SrMg$_{7}$Al$_{5}$ (Cm)
functional: vdW-DF-C09
DOS near E$_{F}$ (about ±0.4 eV): 0.392 states/eV per atom

Mg$_{3}$CdSn$_{2}$O$_{8}$ (Imm2), substitutional N on the O site (next to 1 Cd, 2 Mg and 1 Sn), 1/16 substitution
functional: PBEsol+D3
total magnetization of the cell: 1 Bohr magnetons
maximum local spin moment: 0.778 Bohr magnetons

NaMgCuF$_{6}$ (P312)
functional: r²SCAN
formation enthalpy: -2.72 eV atom⁻¹

VIr2Al8 (Immm), (001) surface, 16.6 Å film
functional: HISS+SOC
remark: doubtful: it includes the strain energy of another functional's geometry
E$_{surf}$: 2.38 J m-2

AgSbSe3 (C2/m), neutral Se-on-Ag antisite, 30-atom cell
functional: r²SCAN
average nearest-neighbor outward relaxation at the defect site: 0.052 angstrom
largest host-atom relaxation distance: 0.364 angstrom

Fe$_{5}$Si$_{3}$ (P6$_{3}$/mcm)
functional: PBEsol+DMFT
maximum long-time d-shell magnetic moment in the paramagnetic phase: 1.048 Bohr magnetons
instantaneous d-shell moment (maximum over sites): 1.985 Bohr magnetons

Ba$_{2}$BiNbO$_{6}$(010) slab (C2/m), thickness t = 9.0 Å
functional: HISS
remark: doubtful: it includes the strain energy of another functional's geometry
E$_{surf}$: 0.80 J m-2

LaPtAuGa$_{2}$ (P4/nmm)
functional: OFR2
remark: doubtful
DOS near E$_{F}$ (about ±0.2 eV): 0.540 states/eV per atom

Ga4Al3P7 (Imm2), neutral P-on-Al antisite (site 1 of 2), 28-atom cell, from the pure elements
functional: r²SCAN
formation enthalpy: 3.60 eV

Pb$_{2}$CdS$_{3}$(100) slab (Imm2), thickness t = 4.2 Å
functional: r²SCAN
E$_{surf}$: 0.24 J m-2

Sc$_{2}$Ni$_{6}$Ge (C2/m)
functional: OFR2
DOS near E$_{F}$ (about ±0.4 eV): 0.714 states/eV per atom

GeSi$_{8}$C (Imm2), substitutional P on the Si site (site 5 of 8), 1/40 substitution
functional: r²SCAN
ΔE$_{sub}$: -0.03 eV

ScCu4ZnAl2 (P4/mmm)
functional: HSE06
DOS near E$_{F}$ (about ±0.4 eV): 0.287 states/eV per atom

RuCoNiAl$_{3}$ (P4mm), substitutional Si on the Al site (next to 6 Al, 4 Co and 4 Ni), 1/12 substitution
functional: HSE06
DOS near E$_{F}$ (about ±0.4 eV): 0.256 states/eV per atom
spin polarization ratio near the Fermi energy: 2.85 %
total magnetization of the cell: 3.139 Bohr magnetons
maximum local spin moment: 1.165 Bohr magnetons

Hf3Mn2Ag (P4/mmm), (110) surface, 8.8 Å film
functional: r²SCAN
magnetic moment: 0.43 Bohr magnetons per atom

NaGaSi(11-20) slab (P6$_{3}$/mmc), thickness t = 6.1 Å
functional: r2SCAN+D3(BJ)
E$_{surf}$: 1.13 J m-2

Be₂SnSiSb₂As₂ (P1, triclinic)
functional: MS1
hole effective mass (harmonic mean over directions): 0.177 m_e
energy of mixing ΔE$_{mix}$ (reference states: Be$_{2}$SnSiAs$_{4}$ and Be$_{2}$SnSiSb$_{4}$, both in space group I-4): 17.91 meV per atom

PuBi (Fm-3m)
functional: MS-PBEl
remark: not the ground state
DOS near E$_{F}$ (about ±0.2 eV): 3.604 states/eV per atom
mean Fermi velocity ⟨v$_{F}$⟩: 0.816 10⁵ m/s
spin polarization ratio near the Fermi energy: 94.72 %
maximum local spin moment: 5.105 Bohr magnetons
experiment: ordered moment = 0.5 μB (for Pu)

Ta$_{4}$IrC$_{2}$ (Cmcm), neutral Ta vacancy (4-fold site), relative to the pure elements, supercell of 42 atoms
functional: PET-OMat-S (machine-learned potential)
formation enthalpy: 4.39 eV

ScAgTe$_{2}$(10-10) slab (P-3m1), thickness t = 10.8 Å
functional: PBEsol
electron affinity χ: 4.67 eV

ScTaGa (P4/nmm)
functional: HSE06
DOS near E$_{F}$ (about ±0.4 eV): 0.365 states/eV per atom

KAuBr$_{3}$, thin (100)-oriented layer, ≈11-Å-thick layer with the outermost Br substituted by Cl, indices in the ordered crystal's lattice basis
functional: HISS
calculated E$_{g}$^dir: 1.046 eV

ZrTiO$_{4}$(001) slab (P2$_{1}$), thickness t = 5.1 Å
functional: HSE06
calculated band gap: 4.16 eV
experiment: bulk ZrTiO4 (alloy, Pbcn): band gap = 3.65 eV (diffuse reflectance at room temperature)

Ti$_{4}$InBiN$_{2}$ (P-6m2), substitutional P on the N site, 1/8 substitution
functional: r²SCAN
unit cell dimension a: 3.256 angstrom
c: 13.49 angstrom
mean dopant-site bond length (CN = 6): 2.324 angstrom
per-atom volume change ΔV/V$_{0}$: 3.265 %